DFT results

At the BEEF-vdW level, W2FePt9 [P4/mmm] shows a volume per atom of 15.6 Å^3/atom.
At the PET-OMAD-S (machine-learned potential) level, tetragonal V4Re3 [I4/mmm] shows a bulk modulus K of 256 GPa.
At the LDA level, monoclinic TlSiTe3 [C2/m] shows a volume per atom of 30.3 Å^3/atom.
At the HSE06 level, rhombohedral Ga4Al3As7 [R3] (at 4 gigapascals) shows an electron band mass of 0.33 m₀.
At the PBEsol level, Ba5Hf4Te13 [I4/mmm] shows a volume per atom of 34.9 Å^3/atom.
At the r2SCAN level, rhombohedral AgSn2Sb [R-3m] ((0001) in-plane biaxial strain of -1.5%, no out-of-plane cell relaxation) shows a density of electronic states g(E) within roughly 0.2 eV on either side of the Fermi level of 0.380 states/eV per atom, an average v_F of 10.36 10⁵ m/s, an E_strained − E_unstrained of 4.770 meV per atom and a mean in-plane normal stress in the tension-positive convention of -1.962 GPa.
At the MACE-MPA-0 (machine-learned potential) level, tetragonal Al2Sc3Ga2N7 [I4mm] (remark: without LO-TO splitting) shows an ω_max(Γ) of 717 cm^-1.
According to HSE06, NaBrF2 [R-3m] (-1.2% biaxial strain in the (0001) plane) has an onset of the high-absorption region (α ≥ 10/μm) of 6.694 eV, a reflectance at 589 nm of 4.797 %, a RI at 589 nm of 1.561, a k (589 nm) of 0.000, a RI at 193 nm of 1.991 and a k (193 nm) of 0.035.
According to HSE06+D3, orthorhombic C6H18AlCl3N2 [Pnma] ([100] axis strained uniaxially by -1%) has an electron band mass of 1.15 m₀.
According to SCAN, CuPt-ordered In2AsSb [R3m] has a calculated VBM–CBM gap of 0.00 eV. In the lab, InAs0.50Sb0.50 (alloy, zinc blende, F-43m) shows a band gap of 0.11 eV (film, 5 K, magneto-infrared transmission).
At the PBEsol level, rhombohedral Al4BN4Sb [R3m] shows a density of electronic states g(E) within roughly 0.2 eV on either side of the Fermi level of 0.106 states/eV per atom.
At the PET-OMat-S (machine-learned potential) level, orthorhombic CsO2Cl [Cmcm] shows a volume per atom of 24.9 Å^3/atom.